orthorhombic SrNi₂Si (Pmmn, orthorhombic) was studied in GGA-PBE, where its E_f equals -0.51 eV atom⁻¹.
orthorhombic K₂PdBi₂ (Cmcm, orthorhombic) was studied in r2SCAN+rVV10, where its mean atomic volume equals 33.3 Å3/atom.
Within r²SCAN, rhombohedral Sc₃Zr₂N₄ (R3̄m, rhombohedral) is found to have a mean atomic volume of 13.2 Å3/atom.
Within r2SCAN+rVV10, PbSO3 (R3m) is found to have a mean atomic volume of 15.4 Å3/atom. Experiment gives PbSO3 (P21/m) a volume of 14.77 Å³/atom (diffraction).
Within r2SCAN+rVV10, tetragonal NaBiV₂O₆ (P4mm, tetragonal) is found to have a mean atomic volume of 12.5 Å3/atom.
tetragonal Rh₂IrPtAl₄ (P4/mmm, tetragonal) was studied in r²SCAN, where its magnetization M equals 0.00 Bohr magnetons per atom.
rhombohedral SrZrAs₂ (R3̄m, rhombohedral) was studied in HSE06, where its magnetization M equals 0.00 Bohr magnetons per atom.
Within optB86b-vdW, orthorhombic LiHCl₂ (Pnnm, orthorhombic) is found to have a magnetization M of 0.00 Bohr magnetons per atom.